r²SCAN predicts that RbMoO3F (P21/m) has a density of 4.00 g/cm³, an energy above competing phases of 18 meV/atom and a cohesive energy of 5.04 eV/atom.
r2SCAN+rVV10 gives LiCaSb (F-43m) a net magnetic moment of 0.00 μB per atom.
r²SCAN gives TiAl4C4 (R-3m) a formation energy of -0.15 eV per atom.
r2SCAN+rVV10 gives IrI2Cl (P-1) a static dielectric constant of 6.7.
PBEsol, at 300 K with vibrations predicts that LiPrHoAl (F-43m) has a volume at 300 K with vibrations by PBEsol of 24.75 Å³ per atom.
r2SCAN+rVV10 gives Ba3GaS4Br (I4/mcm) a density of 4.66 g/cm³, an energy above competing phases of 26 meV/atom and a cohesive energy of 4.71 eV/atom.
r2SCAN, for one domain at 0 K gives Sm3SbO7 (Amm2) a size of the longitudinal piezoelectric coefficient d along c of 41.6 pC/N.
at 0 K, r2SCAN gives LiGaTeS (I212121) a largest clamped Pockels coefficient r of 3.23 pm/V, a largest clamped n³r of 44.9 pm/V and a clamped n³r over the permittivity along the field in the best direction of 5.09 pm/V.
G₀W₀@r2SCAN (with r2SCAN's spin-orbit coupling added) gives NaSbSe2 (R-3m) a calculated least direct gap by G0W0 with spin-orbit coupling of 1.41 eV and a calculated excess of the least direct gap over the band gap by G0W0 with spin-orbit coupling of 0.22 eV.
GGA-PBEsol gives LaPd2H2 (P6/mmm) a coherence length without defects of 681 nm, a product of λ and the phonons' mean square energy of 1594 meV², a spread of the superconducting gap over the Fermi surface of 90 %, a London penetration depth without defects of 44 nm and a logarithmic mean energy of the phonons that couple of 20.0 meV.
PBEsol, fully quasi-harmonic predicts that hexagonal ReB2 (P63/mmc) has a mean linear thermal expansion at 300 K in the full quasi-harmonic approximation by PBEsol of 3.9 10⁻⁶/K. In the lab, ReB2 (P63/mmc) shows a linear thermal expansion coefficient of 4.5 10⁻⁶/K (in the basal plane, 300 K, high-temperature X-ray powder diffraction).
r²SCAN gives TbBS3 (Pna21) a volume of 19.3 Å³ per atom. In the lab, it shows a volume of 19.09 Å³/atom (298 K, diffraction).